Calculated properties

r²SCAN+D3(BJ) gives Sn₄TiS₄Se₆ (P3m1, No. 156) (at p = 4 GPa) a unit-cell edge length a of 3.660 angstrom, a lattice constant c of 28.44 angstrom, a calculated density of 5.662 g/cc, an average nearest-neighbor distance ⟨dNN⟩ of 2.584 angstrom, a shortest Sn nearest-neighbour distance of 2.561 angstrom and a longest Sn bond length in the first coordination shell of 2.656 angstrom. DFT-PBEsol gives BaAlBSnO6 (R3) an E_form of -2.41 eV atom⁻¹. DFT-HSE06 predicts that EuGe2-type barium silicide (ε_[0001] = +1.2%, uniaxial) has a volume of 25.6 Å³ per atom. Measurements on unstrained BaSi2 (P-3m1) find a volume of 25.20 Å³/atom (diffraction). DFT-r2SCAN gives Ti₂MoAl₃ (P2/m, No. 10) a density of states N(E) averaged over approximately EF ± 0.4 eV of 0.591 states/eV per atom.